Simulation summary

In3Ag5O4 (space group Cm) / DFT-PBEsol / calculated density: 7.093 g cm⁻³ / ⟨d_NN⟩: 2.086 Å / lattice parameter a: 6.448 Å / lattice parameter b: 6.664 Å / c lattice constant: 10.40 Å / β (conventional cell): 96.61 deg
ruthenium (Ru), -0.8% isotropic strain within the (10-10) plane / PW91 / volume per atom: 14 Å³/atom [lab value: unstrained Ru (P63/mmc): volume 13.57 Å³/atom (diffraction)]
Sn2GeSeTe2 (space group P3m1), -0.5% biaxial strain in the (0001) plane / DFT-PBEsol (remark: doubtful: the gap is so narrow that the bands may be inverted) / harmonic mean of the directional hole effective masses: 0.282 m0
HfTaAl3C4 (space group P-6m2), +0.8% uniaxial strain along [1-100] / DFT-PBEsol / mean lateral strain ε_lat: -0.209 %
CrKLaO4 (space group I4mm) / DFT-PBE / lattice parameter a: 3.841 Å / c lattice constant: 12.60 Å / calculated density: 5.253 g cm⁻³ / ⟨d_NN⟩: 2.096 Å
germanium monoxide (GeO), freestanding sheet / DFT-PBEsol / theoretical band-gap energy: 2.1 eV
aluminum nitride (AlN) / PET-OMat-S+D3(BJ) (machine-learned potential) / B_0: 196 GPa [lab value: bulk modulus 202 GPa (wurtzite)]
ordered In0.5Al0.5N (space group P3m1), at the lattice parameters of GaAlN2 / DFT-PBE / harmonic mean of the directional hole effective masses: 0.648 m0
Al2AsGa3Sb4 (space group Imm2), +6.75% [100]/[001] shear strain / PET-OMat-S (machine-learned potential) / total energy per atom referenced to zero strain: 15.41 meV/atom / shearing stress (τ): 2.493 GPa
GeO6Si2 (space group C2) / DFT-PBEsol (remark: doubtful) / theoretical minimum direct energy gap: 4.668 eV
F5InOSb (space group C2/m) / DFT-PBEsol (remark: doubtful) / harmonic mean of the directional hole effective masses: 2.042 m0
Cd2Hg2STe3 (space group Pm) / Stillinger-Weber (force field) (remark: without LO-TO splitting) / maximum zone-center phonon frequency (no LO-TO splitting): 329 cm⁻¹
CaLiPb2 (space group F-43m) / TPSS / near-Fermi-level density of states (DOS, window half-width ≈ 0.2 eV): 0.437 states/eV per atom / Fermi velocity averaged over the Fermi surface: 6.171 10⁵ m/s
GeNi2Pd2Si3 (space group Pm), +1% isotropic strain within the (001) plane / SevenNet-l3i5 (machine-learned potential) / volume per atom: 14 Å³/atom
ordered NbAs0.25P0.75 (space group C2), +1.6% (001) biaxial strain, out-of-plane dimension fixed / DFT-PBEsol / ⟨d_NN⟩: 2.542 Å / shortest As–neighbor distance in the first coordination shell: 2.570 Å / longest center-to-vertex distance in the As coordination polyhedron: 2.602 Å
AgLiO6Ta2 (space group Cmmm), under 4 GPa / DFT-PBE / volume per atom: 12 Å³/atom
GaInTe3 (space group R32) / DFT-PBEsol / volume per atom: 30 Å³/atom
HfSnTi2O8 (space group P2) / DFT-PBE / theoretical band-gap energy: 2.9 eV
Ti2NbCN2 (space group Imm2), on the lattice of Ti2HfCN2 / DFT-PBE / near-Fermi-level density of states (DOS, window half-width ≈ 0.2 eV): 0.396 states/eV per atom
Li4GaBSb2 (space group R-3m), at 1.5 GPa / DFT-PBE / lattice parameter a: 4.556 Å / c lattice constant: 44.37 Å / calculated density: 4.395 g cm⁻³ / ⟨d_NN⟩: 2.675 Å / shortest Sb–neighbor distance in the first coordination shell: 2.640 Å / longest center-to-vertex distance in the Sb coordination polyhedron: 3.263 Å
RuTe2 (space group Pa-3) / DFT-PBE / lattice parameter a: 6.465 Å / calculated density: 8.759 g cm⁻³ / ⟨d_NN⟩: 2.675 Å / shortest Ru–neighbor distance in the first coordination shell: 2.675 Å / longest center-to-vertex distance in the Ru coordination polyhedron: 2.675 Å [lab value: a = 6.36 Å (C2 (pyrite type)), density 9.066 g/cm³ (pyrite)]
Cl2LiNaO8 (space group Amm2), +2.4% isotropic strain within the (100) plane / HSE03 / theoretical minimum direct energy gap: 7.278 eV
Ge2Lu (space group Cmmm), -2% isotropic strain within the (100) plane / DFT-r2SCAN / longest center-to-vertex distance in the Ge coordination polyhedron: 2.933 Å / perpendicular strain ε_⊥ along the (100) normal: 1.211 %
As2BIn4P3 (space group R3m) / PET-OMat-S (machine-learned potential) / formation energy per atom: 0.1 eV atom⁻¹
LaMn2Si2 (space group I4/mmm) / LAK / net magnetic moment μ: 0.9 μ_B/atom [lab value: saturation moment per atom 0.616 μB (ThCr2Si2 type, powder, 4.2 K, at 20 kOe, Faraday method)]
ordered ZnSe0.4Te0.6 (space group I-4m2), [001] axis strained uniaxially by -3% / DFT-PBE / mean lateral strain ε_lat: 1.086 %
ordered TiTe1.5S0.5, freestanding sheet, at the lattice parameters of Mo2Te3S / DFT (LDA) / near-Fermi-level density of states (DOS, window half-width ≈ 0.2 eV): 0.839 states/eV per atom
C7Ta3Ti2V2 (space group R-3m) / DFT-PBEsol / formation energy per atom: -0.7 eV atom⁻¹
NbRu2Ti (space group Fm-3m) / SevenNet-0 (machine-learned potential) / volume per atom: 15 Å³/atom
B2NP (space group P-6m2), at 2 GPa / PBE+D3(BJ) / volume per atom: 12 Å³/atom
BiNbO6Sr2 (space group P4/mmm) / vdW-DF-C09 / near-Fermi-level density of states (DOS, window half-width ≈ 0.2 eV): 0.124 states/eV per atom
Ge2Si2Ti3W (space group Pm) / revTPSS / theoretical band-gap energy: 0.0 eV